{"formula": "Ba2TiTaO6", "sg": "Fm-3m", "xc": "DFT (r2SCAN)", "average volume per atom [Å^3/atom]": 13.3}
{"formula": "In3Al2As2Sb3", "sg": "Cm", "case": "+1% biaxial strain in the (001) plane", "xc": "DFT-PBEsol", "average volume per atom [Å^3/atom]": 30.0}
{"formula": "triclinic C12H4F4Cl2O2", "sg": "P-1, #2", "xc": "DFT (LDA)", "average volume per atom [Å^3/atom]": 11.3}
{"formula": "orthorhombic SrNbNO2", "sg": "Ima2, #46", "xc": "PET-MAD-S 1.6 (machine-learned potential)", "average volume per atom [Å^3/atom]": 13.5}
{"formula": "trigonal V6AlSn", "sg": "P-3, #147", "xc": "PET-MAD-S 1.6 (machine-learned potential)", "average volume per atom [Å^3/atom]": 14.4}
{"formula": "beta-berlinite (AlPO4)", "case": "-2% (0001) biaxial strain", "xc": "DFT (r2SCAN)", "average volume per atom [Å^3/atom]": 13.9, "lab value": "unstrained AlPO4 (P3221): volume = 12.88 Å³/atom (298 K, diffraction)"}
{"formula": "tetragonal Sr4PBiS", "sg": "I4mm, #107", "case": "pressure: 1 GPa", "xc": "DFT (r2SCAN)", "average volume per atom [Å^3/atom]": 34.5}
{"formula": "monoclinic BiAs3Se6", "sg": "P21/m, #11", "case": "-0.75% (001) biaxial strain", "xc": "DFT (r2SCAN)", "average volume per atom [Å^3/atom]": 26.8}
{"formula": "tetragonal Au7Cu", "sg": "I4/mmm, #139", "xc": "EAM (force field)", "average volume per atom [Å^3/atom]": 16.4}
{"formula": "tetragonal Ti5Ir4Al", "sg": "P4/mmm, #123", "xc": "r²SCAN-L", "average volume per atom [Å^3/atom]": 15.3}
{"formula": "monoclinic PbSnHgSe3", "sg": "P21/m, #11", "xc": "DFT-PBEsol", "average volume per atom [Å^3/atom]": 28.0}
{"formula": "CdTiN2", "sg": "I41/amd", "xc": "PET-OMat-S (machine-learned potential)", "average volume per atom [Å^3/atom]": 11.7}
{"formula": "orthorhombic C2N2Se3", "sg": "Pnma, #62", "xc": "r²SCAN+D4", "average volume per atom [Å^3/atom]": 21.3, "lab value": "volume = 21.99 Å³/atom (diffraction)"}
{"formula": "SrAl2SnO6", "sg": "P4/mmm", "xc": "rSCAN", "average volume per atom [Å^3/atom]": 10.1}
{"formula": "monoclinic Sn2ZnO2Cl2", "sg": "C2/m, #12", "xc": "DFT (r2SCAN)", "average volume per atom [Å^3/atom]": 20.1}
{"formula": "rock-salt CdSe", "case": "-1.5% strain applied along the [001] axis", "xc": "MACE-MPA-0 (machine-learned potential)", "average volume per atom [Å^3/atom]": 23.5, "lab value": "unstrained CdSe (P63mc): volume = 28.05 Å³/atom (diffraction)"}
{"formula": "orthorhombic Sc2Pt2Al", "sg": "Immm, #71", "xc": "hybrid DFT (HSE06)", "average volume per atom [Å^3/atom]": 18.2}
{"formula": "tetragonal MgSc2GeN4", "sg": "I-42m, #121", "case": "-1% strain applied along the [100] axis", "xc": "DFT (r2SCAN)", "average volume per atom [Å^3/atom]": 13.2}
{"formula": "orthorhombic SnGaBr5", "sg": "Immm, #71", "xc": "DFT (r2SCAN)", "average volume per atom [Å^3/atom]": 33.4}
{"formula": "orthorhombic Pb3SnS4", "sg": "Pmm2, #25", "case": "+1.2% strain applied along the [010] axis", "xc": "rev-vdW-DF2", "average volume per atom [Å^3/atom]": 26.2}
{"formula": "orthorhombic MnB4", "sg": "Immm, #71", "case": "magnetic moments in a 120° spiral", "xc": "DFT (LDA)", "average volume per atom [Å^3/atom]": 7.0, "lab value": "MnB4 (C2/m): volume = 7.33 Å³/atom (diffraction)"}
{"formula": "GdNbO4", "sg": "C2/c", "case": "+2% uniaxial strain along [010]", "xc": "DFT (r2SCAN)", "average volume per atom [Å^3/atom]": 12.8}
{"formula": "tetragonal AlPt", "sg": "P4/mmm, #123", "xc": "SCAN+rVV10", "average volume per atom [Å^3/atom]": 13.9}
{"formula": "Co5Al6", "sg": "Immm", "xc": "DFT (r2SCAN)", "average volume per atom [Å^3/atom]": 12.1}
{"formula": "rhombohedral V3Ru3Ga2", "sg": "R3m, #160", "xc": "HSEsol", "average volume per atom [Å^3/atom]": 12.9}
{"formula": "tetragonal TiV2CN2", "sg": "I4/mmm, #139", "xc": "PET-OMat-S (machine-learned potential)", "average volume per atom [Å^3/atom]": 9.2}
{"formula": "cubic CoPt3", "sg": "Pm-3m, #221", "case": "-0.75% strain applied along the [110] axis", "xc": "BEEF-vdW", "average volume per atom [Å^3/atom]": 14.9, "lab value": "unstrained CoPt3 (Pm-3m): volume = 14.06 Å³/atom (diffraction)"}
{"formula": "cubic LaP", "sg": "Pm-3m, #221", "xc": "PBEsol+D3", "average volume per atom [Å^3/atom]": 22.7, "lab value": "LaP (Fm-3m): volume = 27.18 Å³/atom (diffraction)"}
{"formula": "triclinic CuAg3Cd2Ge2S2Te6", "sg": "P1, #1", "xc": "hybrid DFT (HSE06)", "average volume per atom [Å^3/atom]": 28.9}
{"formula": "MgZn6Se5Te2", "sg": "R3m", "case": "-0.8% biaxial strain in the (0001) plane", "xc": "DFT (r2SCAN)", "average volume per atom [Å^3/atom]": 24.6}
{"formula": "Ba2Cd2As2O", "sg": "I4/mmm", "xc": "DFT (r2SCAN)", "average volume per atom [Å^3/atom]": 25.9}
{"formula": "monoclinic Nb12O29", "case": "+1.6% (100) biaxial strain", "xc": "DFT-PBEsol", "average volume per atom [Å^3/atom]": 14.2, "lab value": "unstrained Nb12O29 (C2/m): volume = 13.96 Å³/atom (diffraction)"}